At the HSE06 level, LuNi4Au in F-43m (on the lattice of HfNi4Au) shows an average DOS within approximately ±0.2 eV of the Fermi level of 0.459 states/eV per atom.
According to PBEsol+DMFT, WNi4 in I4/m has a highest long-lived on-site d-electron moment in the paramagnetic (PM) phase of 0.095 μB, a largest instantaneous d-shell magnetic moment of 1.043 μB and a mass enhancement m*/m of 1.373.
At the r²SCAN level, CdMgSSe in P3m1 shows a calculated electronic band gap of 2.23 eV.
According to DD-r2SCANH, ilmenite zinc metastannate has a calculated electronic band gap of 4.37 eV. When it is measured, the optical gap is 3.7 eV (at an unstated temperature, by optical absorption).
According to r2SCAN+rVV10, CeNI in P4/nmm has a formation enthalpy of -1.93 eV per atom.
According to r²SCAN, Sn2Si3 in Cm has a length of lattice vector a of 13.71 Å, a lattice constant b of 4.146 Å, a cell length c of 10.18 Å, a density of 4.215 g/cc, an average distance from each atom to its closest neighbor of 2.458 Å and a cell angle beta (conventional cell) of 118.9 deg.
According to PBEsol, ZrS in P4/nmm (-1.6% biaxial strain in the (110) plane) has a volume per atom of 16.8 Å^3/atom. Experiment gives unstrained ZrS (P4/nmm) a volume of 19.88 Å³/atom (diffraction).
According to SevenNet-l3i5+D3(BJ) (machine-learned potential), LiSb3O4Cl2 in Amm2 has a volume per atom of 16.1 Å^3/atom.
According to HSE06, BeTa in Cmcm (on the lattice of BeZr) has a calculated electronic band gap of 0.00 eV.
At the PBEsol level, Co3Pt6Cu2Ni in C2/m shows a volume per atom of 13.2 Å^3/atom.
According to PBEsol+SOC, MnIrCoSi in F-43m (at 12 GPa) has a calculated electronic band gap of 0.00 eV.
According to HSE06, Hf5Zn in P-62m has an average DOS within approximately ±0.2 eV of the Fermi level of 0.436 states/eV per atom, a G_Hill of 63.54 GPa, an aggregate Young's modulus Y (VRH) of 158.4 GPa, an elastic stiffness coefficient c11 of 183.5 GPa, an elastic stiffness coefficient c12 of 52.15 GPa and an elastic stiffness coefficient c13 of 68.57 GPa.
At the HSE06 level, HfZrGe2O8 in I-4m2 shows a calculated electronic band gap of 6.29 eV.
At the r²SCAN level, BeCdO2 in Pmn2_1 (remark: doubtful: two programs disagree under PBEsol) shows a lattice constant b of 6.757 Å.
According to PET-OMat-S (machine-learned potential), Ag2ZnIn2Se4S in Cm (remark: without LO-TO splitting) has a highest Γ-point phonon frequency of 305 cm^-1.
At the r²SCAN level, Mo3Rh2Co in P-6m2 (remark: without LO-TO splitting) shows a highest Γ-point phonon frequency of 220 cm^-1.